We ran r2SCAN on Cu2AgSb (#166) (under 4.5 GPa) and found that its unit-cell edge length a is 4.477 Å, its c-axis lattice parameter is 21.95 Å, its crystallographic density D_x is 9.324 g/cm³, its mean nearest-neighbour (NN) spacing is 2.621 Å and its ⟨d_NN⟩ (Sb site, 14-fold coordination) is 2.944 Å. We ran PBEsol on fcc Rh (under 12 GPa) and found that its unit-cell edge length a is 3.733 Å, its crystallographic density D_x is 13.14 g/cm³, its mean nearest-neighbour (NN) spacing is 2.640 Å, its d_min(Rh–first shell) is 2.640 Å, its longest Rh bond length in the first coordination shell is 2.640 Å and its volumetric strain is -3.627 %. Experimentally, Rh (fcc, Fm-3m) at ambient pressure has a = 3.79 Å (298 K) and a density of 12.45 g/cm³. When orthorhombic AgF2 (biaxially strained by +3% in the (001) plane) is calculated with r2SCAN+D3(BJ), the unit-cell edge length a is 5.361 Å, the length of lattice vector b is 5.815 Å, the crystallographic density D_x is 5.808 g/cm³, the mean nearest-neighbour (NN) spacing is 2.092 Å, the d_min(Ag–first shell) is 2.092 Å and the longest Ag bond length in the first coordination shell is 2.117 Å. Measurements on AgF2 (orthorhombic Pbca) find a = 5.568, b = 5.831, c = 5.101 Å (single crystal, single-crystal X-ray diffraction, on the paper's own axes). Measurements on unstrained AgF2 (orthorhombic, Pbca) find a density of 5.942 g/cm³. We ran PBE on Cr17Y2C3 (#166) and found that its unit-cell edge length a is 8.697 Å and its c-axis lattice parameter is 12.62 Å.